Calculated properties

Crystal & Symmetry & Case & experiment & Method & Remark & Result \\
\hline
Mg4 S1 Se2 Te1 & #12 & - & - & DFT (r2SCAN) & doubtful & m_h* (harmonic average over directions) 0.516 mₑ \\
Bi1 O1 S2 Y1 & #46 & - & - & hybrid DFT (HSE06) & - & computed band gap 2.35 eV \\
Ag1 Cs4 O2 Rb1 Te1 & #123 & - & - & DFT (r2SCAN) & - & static relative permittivity 9.4 \\
O8 Sc3 Y1 & #8 & +1.6% biaxial strain in (010), no Poisson relaxation & - & DFT-PBEsol & - & static relative permittivity 14.4 \\
ZnSc4As4S & R3m & - & - & DFT (r2SCAN) & - & theoretical density 3.593 g cm⁻³; mean nearest-neighbour (NN) spacing 2.539 Å; cell parameter a 4.202 Å; unit-cell parameter c 52.30 Å; avg. NN distance at the Sc site (4 neighbors) 2.609 Å \\
CaAl2Si2-type BaMg₂As₂ & - & - & - & hybrid DFT (HSE06) & doubtful: it includes the strain energy of another functional's geometry & E_form -1.11 eV/atom \\
Zr3Sn & Pm-3m & - & Zr3Sn (Pm-3n): volume = 22.31 Å³/atom (diffraction) & PET-MAD-S 1.6 (machine-learned potential) & - & volume per atom 22.0 Å³/atom \\
K1 Se2 Tl1 & #140 & - & - & MS-B86bl & - & volume per atom 32.0 Å³/atom \\
Cd1 Mg1 Se4 Zn2 & #121 & - & - & MACE-MPA-0+D3(BJ) (machine-learned potential) & - & E_form -0.79 eV/atom \\
Nb5 S6 Ta1 & #162 & (0001)-plane biaxial strain: +3% & - & DFT-PBEsol & - & lowest ω_opt(Γ) (< 0 if imaginary) 89.66 1/cm \\
Mg1 Na1 O2 Rb1 & #15 & - & - & evGW0@r2SCAN & - & computed smallest direct gap 5.374 eV \\
Pd4 Ti1 W1 & #123 & - & - & DFT-PBEsol & - & theoretical density 12.33 g cm⁻³; mean nearest-neighbour (NN) spacing 2.703 Å; cell parameter a 2.772 Å; unit-cell parameter c 11.52 Å; avg. NN distance at the Ti site (12 neighbors) 2.713 Å \\
Se3 Sn5 Te2 & #71 & - & - & SCAN+rVV10 & - & E_form -0.29 eV/atom \\
Ti2Al2CN & Imm2 & - & - & DFT-PBEsol & without LO-TO splitting & highest Γ-point phonon frequency 767 1/cm \\
Sr2SnTe3Se & Ama2 & - & - & DFT (r2SCAN) & without LO-TO splitting & highest Γ-point phonon frequency 208 1/cm \\
Pt5 Rh1 & #65 & - & - & TPSS & - & density of states N(E) averaged over approximately E_F ± 0.2 eV 1.851 states/eV per atom \\
Ag1 In1 Zr1 & #194 & - & - & DFT-PBEsol & - & lowest ω_opt(Γ) (< 0 if imaginary) 60.44 1/cm; ab-plane electron-phonon resistivity at 300 K 94.46 μΩ·cm; phonon resistivity ρ_ph parallel to c at T = 300 K 14.66 μΩ·cm; EPC constant λ 0.545; 300 K electron mean free path 3.578 nm \\
Au1 Cl2 Cu1 S4 & #5 & - & - & rVV10 & - & m_h* (harmonic average over directions) 1.601 mₑ; maximum phonon frequency at Γ (simulation cell) 612.3 1/cm; ΔH_mix relative to AuS₂Cl (C2221) and CuS₂Cl (C2221) 2.705 meV/atom \\
As2 Cs2 Ga2 O1 & #12 & - & - & DFT (r2SCAN) & - & volume per atom 26.7 Å³/atom \\
Al5 Ga1 N5 P1 & #146 & - & - & SG4 & - & volume per atom 11.9 Å³/atom \\
Ir1 V1 & #221 & - & Ir1 V1 (P4/mmm): volume = 13.79 Å³/atom (diffraction) & DFT (LDA) & doubtful & volume per atom 13.4 Å³/atom \\
α-AgGaO2 & R-3m & -3% uniaxial strain along [0001] & unstrained AgGaO2 (3-layer polytype, R-3m): band gap = 2.5 eV (powder, diffuse reflectance) & r2SCAN+D4 & - & computed band gap 1.29 eV \\
chalcopyrite LiGaTe₂ & - & - & - & PET-OMAD-S (machine-learned potential) & - & C44 16.68 GPa; Voigt-Reuss-Hill Poisson ratio ν_VRH 0.318; isotropic aggregate V_P 3.031 km/s; shear sound speed (polycrystalline) 1.565 km/s; Debye temperature from elastic constants 169.2 K \\
CsCl-type FeSi & - & (110)-plane biaxial strain: +2% & - & DFT (r2SCAN) & - & strain energy per atom 10.91 meV/atom; mean in-plane stress (negative in compression) 8.329 GPa \\
As3 Mg2 P1 Pb1 Si1 & #1 & - & - & DFT (r2SCAN) & - & m_e* 0.34 mₑ \\
Ba1 Cd2 La1 Zn2 & #164 & - & - & r2SCAN+SOC & - & volume per atom 28.1 Å³/atom \\
Ir1 Ru3 Sc2 & #166 & - & - & MACE-MPA-0 (machine-learned potential) & - & volume per atom 16.6 Å³/atom \\
O4 Si1 Zr1 & #119 & - & O4 Si1 Zr1 (I41/amd): volume = 10.88 Å³/atom (diffraction) & DFT (r2SCAN) & - & volume per atom 23.4 Å³/atom \\
C3 Mo2 Ti2 & #12 & - & - & HISS & - & density of states N(E) averaged over approximately E_F ± 0.2 eV 0.275 states/eV per atom \\
As1 I6 Li2 Tl1 & #148 & - & - & hybrid DFT (HSE06) & - & m_e* 0.52 mₑ \\
Cr1 Fe2 N1 Sc1 & #123 & - & - & r2SCAN+SOC & - & magnetic moment per atom 0.35 μB/atom \\
Bi2 S1 Sn2 Te4 & #164 & - & - & rVV10 & without LO-TO splitting & highest Γ-point phonon frequency 175 1/cm \\